First-principles data

Mn3Co2RhAs3(131) surface (space group Amm2)
functional: BEEF-vdW, on RPBE's structures
O adsorption energy (BEEF-vdW): -0.54 eV
N adsorption energy (BEEF-vdW): -0.26 eV
difference in adsorption energies ΔE_ads(N) − ΔE_ads(O) at the BEEF-vdW level: 0.28 eV

HfSnTe4 (space group Cmc21)
functional: vdW-DF3-opt2
ρ: 7.18 g/cm3
energy relative to competing phases: 45 meV per atom

Li2MoO4 (space group Fddd), no spin
functional: HSE06
formation energy per atom: -2.17 eV atom⁻¹
experiment: Li2MoO4 (R-3): formation enthalpy -1520 kJ/mol (298.15 K, National Bureau of Standards evaluation of thermochemical measurements)

Rb2PtC2(10-10) surface (space group P-3m1)
functional: the study of adsorption in HSE06 (starting from r2SCAN+rVV10's structures)
CO adsorption energy (HSE06): -0.58 eV

spinel CdV2O4
functional: r²SCAN
maximum local magnetic moment: 1.49 μ_B
magnetisation μ_0M: 0.00 T
experiment: CdV2O4 (I41/amd): ordered moment 1.19 μB (powder, for V)

Mg2Cu3Zn (space group R-3m)
functional: r²SCAN
formation energy per atom: -0.18 eV atom⁻¹

Ca2NiAl4Sn2 (space group I4/mmm)
functional: r²SCAN
volume: 21.1 A^3/atom

Rb2Cd3SnP4 (space group Cm)
functional: HSE06+D3
total magnetic moment per atom: 0.00 μ_B/atom

Mg2AgAl (space group Cmcm), (310) surface
functional: r²SCAN
vacuum work function: 3.68 eV

Dy2Rh6B(111) surface (space group Fm-3m)
functional: RPA, on RPBE's structures
H adsorption energy (RPA): -0.95 eV
E_ads^RPA(CO): -1.92 eV
RPA adsorption energy of H relative to that of CO: 0.97 eV

RbNaTiO3 (space group C2/c)
functional: HSE06
theoretical bandgap: 5.38 eV

Zn2FeCr3O8 (space group R-3m), neutral O monovacancy (V_O)
functional: r²SCAN
total magnetic moment change ΔM upon vacancy formation: 0.00 μ_B